Calculated properties

Compound & Symmetry & System & lab value & Functional & Remark & Computed band gap E$_{g}$ [eV] \\
\hline
FMn$_{7}$NaO$_{7}$ & P3m1 & - & - & PBE0 & not the ground state & 0.77 \\
NdSe & Fm$\bar{3}$m & using the NdTe cell parameters & unstrained NdSe (NaCl type, Fm-3m): band gap = 0 eV (metallic, no gap) & HSE06 & - & 0.00 \\
TaNbN2 & P-6m2 & +2.4% biaxial strain in the (10-10) plane & - & PBEsol & - & 0.00 \\
MgO$_{4}$Sr & I422 & - & - & GW (G0W0@PBE) & - & 4.67 \\
Ta3SbO10 & Pmm2 & - & - & HSE06@PBE & - & 2.89 \\
ordered Ge$_{0.5}$Si$_{0.5}$O$_{2}$ & Cmmm & using the TiSiO$_{4}$ cell parameters & - & B3LYP & - & 4.73 \\
Sb2SeTe2 & - & sheet, -0.5% biaxial strain in its plane & - & HSE06@PBE & - & 0.98 \\
ordered Ba$_{0.75}$Sr$_{0.25}$O & Pm$\bar{3}$m & - & - & HSE06@PBE & - & 3.63 \\
ordered Cd$_{0.25}$Zn$_{0.75}$Se & P$\bar{4}$3m & under biaxial strain of +0.8% in the (001) plane & Cd0.25Zn0.75Se (alloy, F-43m): band gap = 2.46 eV (film, 15 K, photoluminescence) & HSE06@PBE & - & 1.96 \\
Si$_{2}$Ti & I4/mmm & - & Si2Ti (Fddd): band gap = 0 eV (a metal, no gap) & LDA & - & 0.00 \\
GaBP2 & P3m1 & -1% biaxial strain in the (0001) plane & - & GW (G0W0@PBEsol) & - & 0.85 \\
La$_{2}$O$_{6}$PbSi & I4/m & using the La$_{2}$PbGeO$_{6}$ cell parameters & - & PBE & - & 2.18 \\